DFT results

Formula  Space group  Theory  Theoretical band gap [eV]  measured
FeTe2  No. 205  HSE06  0.00  FeTe2 (Pnnm): band gap 0.35 eV (electrical transport)